When tenorite (CuO) is calculated with rVV10, the computed energy gap is 0.00 eV.
When calcite-type NiCO₃ is calculated with LDA (remark: in its own antiferromagnetic order), the magnetic moment per atom is 0.00 μB per atom.
We ran revTPSS on delta-TaN (Fm-3m) and found that its cell parameter a is 4.391 Å. Experiment gives TaN (Fm-3m) a = 4.336 Å (δ, fcc).
When pyrite-type OsS2 (Pa-3) is calculated with RPBE, the cell volume per atom is 15.4 Å3/atom. Experiment gives OsS2 (Pa-3) a volume of 14.79 Å³/atom (diffraction).
We ran vdW-DF-cx on spinel HgCr₂Se₄ and found that its spin contribution to the Cr magnetic moment is 2.84 Bohr magnetons. When it is measured, the ordered moment is 3 μB (for Cr, 2 K, saturation magnetization per Cr ion).
We ran rev-vdW-DF2 on Pd2ZrIn (Fm-3m) and found that its formation energy is -0.71 eV/atom.
When tetragonal ZrSiS (P4/nmm) is calculated with BEEF-vdW, the c33 is 166 GPa, the c44 is 85.8 GPa and the c66 is 125 GPa.
We ran vdW-DF2 on orthorhombic rhodium silicide Rh₂Si (Pnma) and found that its cell parameter a is 5.870 Å, its length of lattice vector b is 4.039 Å and its c-axis lattice parameter is 7.429 Å. When Rh2Si (Pnma) is measured, a = 5.41, b = 3.93, c = 7.38 Å (X-ray diffraction, on the paper's own axes).
We ran LDA on trigonal europium cadmium phosphide EuCd₂P₂ (P-3m1) and found that its magnetic moment per atom is 1.40 μB per atom. In experiments on it, the saturation moment per atom is 1.38 μB (trigonal CaAl2Si2-type, 1.8 K, magnetometry).
When rock-salt InTe is calculated with LDA (remark: the same as without the splitting, since it is a metal in LDA), the highest Γ-point phonon frequency including LO-TO splitting is 92.9 cm-1.
We ran G₀W₀@r2SCAN, plus r2SCAN's shift by spin-orbit coupling on scheelite-type BaMoO₄ (based on the r2SCAN crystal structure) and found that its computed smallest direct band-gap energy Eg,dir is 6.60 eV. As measured, BaMoO4 (I41/a) has a band gap of 4.43 eV (Urbach fit of absorption edge).
We ran rev-vdW-DF2 on orthorhombic mercury chloride HgCl₂ (Pnma) and found that its cell volume per atom is 27.4 Å3/atom. In experiments on it, the volume is 27.37 Å³/atom (diffraction).
When Pb3Bi(PO4)3 (Cc) is calculated with revTPSS, the cell volume per atom is 15.0 Å3/atom.
When zircon DyVO₄ is calculated with HSEsol, the compression modulus is 152 GPa. Experimentally, it has a bulk modulus of 140 GPa (from the elastic constants).
When hexagonal strontium indium arsenide SrIn₂As₂ (P6₃/mmc) is calculated with rVV10, the c33 is 79.3 GPa, the c44 is 24.4 GPa and the c66 is 28.7 GPa.
We ran HSE06+D3 on orthorhombic GeS (Pnma) (remark: D3 may have made this false; of the electrons alone, at long wavelengths) and found that its refractive index is 3.16 and its birefringence is 0.126. In the lab, it shows a refractive index of 3.5 (single crystal, 298 K, zero-frequency limit, electronic part only).